cubic PtAsP (space group P2_13) by HSE06 -> computed least direct gap 1.79 eV, computed band gap with spin-orbit coupling 1.11 eV
tetragonal ordered NaIn0.5Al0.5S2 (space group I-4) by HSE06 -> computed least direct gap 3.77 eV
Ag2CdSiSe2S2 (space group C2) by HSE06 -> computed least direct gap 1.90 eV
orthorhombic MgAl2O4 (magnesium aluminate) (space group Cmcm) by HSE06 -> computed least direct gap 7.13 eV
trigonal ZrGe2O6 (space group P-31m) by HSE06 -> computed least direct gap 5.54 eV
orthorhombic AgMgGaSe3 (space group C222_1) by HSE06 -> computed least direct gap 1.99 eV, density 4.76 g/cm³, energy above competing phases 7 meV/atom
monoclinic Cu2HgSiTe2S2 (space group C2) by HSE06 -> computed least direct gap 1.01 eV
AgPdF4 (space group C2/m) by HSE06 -> computed least direct gap 1.53 eV
monoclinic Cu2GeSe2S (space group Cc) by HSE06 -> computed least direct gap 0.65 eV
trigonal GaGeO3 (space group P-31m) by HSE06 -> computed least direct gap 4.00 eV, computed band gap with spin-orbit coupling 3.91 eV, density 5.08 g/cm³, energy above competing phases 33 meV/atom
rhombohedral LiGe3SbTe5 (space group R3m) by HSE06 -> computed least direct gap 1.07 eV
α-zinc metaphosphate by HSE06 -> computed least direct gap 7.14 eV
orthorhombic GaAlO3 (space group Pna2_1) by HSE06 -> computed least direct gap 5.48 eV, computed band gap with spin-orbit coupling 5.48 eV, density 5.01 g/cm³, energy above competing phases 30 meV/atom; vs expt.: GaAlO3 (alloy, R-3c): band gap = 6.45 eV (film, XPS energy-loss onset)
trigonal YF3 (yttrium fluoride) (space group P-3c1) by HSE06 -> computed least direct gap 10.02 eV, computed band gap with spin-orbit coupling 10.01 eV
monoclinic BaSiO3 (barium metasilicate) (space group P2_1/c) by HSE06 -> computed least direct gap 6.49 eV
orthorhombic CdAsP (space group I2_12_12_1) by HSE06 -> computed least direct gap 1.76 eV, computed band gap with spin-orbit coupling 1.16 eV, density 5.05 g/cm³, energy above competing phases 37 meV/atom